Calculated properties

MoCrS4 [P-6m2], +2.4% biaxial strain parallel to (0001) by DFT (LDA) (remark: without LO-TO splitting) -> top optical phonon 492 cm⁻¹
SiSn [R-3m], +2% biaxial strain in the (11-20) plane, other dimensions held by PET-OMat-S (machine-learned potential) (remark: without LO-TO splitting) -> top optical phonon 411 cm⁻¹
ordered Cd0.8Hg0.2Te [Imm2] by Stillinger-Weber (force field) (remark: without LO-TO splitting) -> top optical phonon 202 cm⁻¹
SiGe [P3m1], +2% biaxial strain in the (0001) plane by GFN1-xTB (tight binding) (remark: without LO-TO splitting) -> top optical phonon 399 cm⁻¹ [measured: Si0.5Ge0.5 (diamond-type random alloy, Fd-3m): highest zone-centre phonon 490 cm⁻¹ (film, 300 K, Raman scattering)]
LiAgCl2 [R-3m], +0.8% strain applied along the [1-100] axis by SevenNet-l3i5 (machine-learned potential) (remark: without LO-TO splitting) -> top optical phonon 251 cm⁻¹
alpha-GaN, -2.4% strain applied along the [1-100] axis by Stillinger-Weber (force field) (remark: without LO-TO splitting) -> top optical phonon 876 cm⁻¹ [measured: unstrained GaN (P63mc): highest zone-centre phonon 692 cm⁻¹ (300 K, inelastic x-ray scattering)]
InGaSbAs [R3m] by DFT-PBE (remark: without LO-TO splitting) -> top optical phonon 228 cm⁻¹
TiSSe, 2D slab by DFT-PBE (remark: without LO-TO splitting) -> top optical phonon 351 cm⁻¹
LiCu2H6 [P321] by PET-OMat-S (machine-learned potential) (remark: without LO-TO splitting) -> top optical phonon 1428 cm⁻¹
Ga4SeS3 [P3m1] by PBE+D3(BJ) (remark: without LO-TO splitting) -> top optical phonon 350 cm⁻¹
WO3 [Pm-3m], +0.8% biaxial strain parallel to (110) by PBE+rVV10L (remark: without LO-TO splitting) -> top optical phonon 571 cm⁻¹
In3P2As [P63mc] by MACE-MPA-0+D3(BJ) (machine-learned potential) (remark: without LO-TO splitting) -> top optical phonon 334 cm⁻¹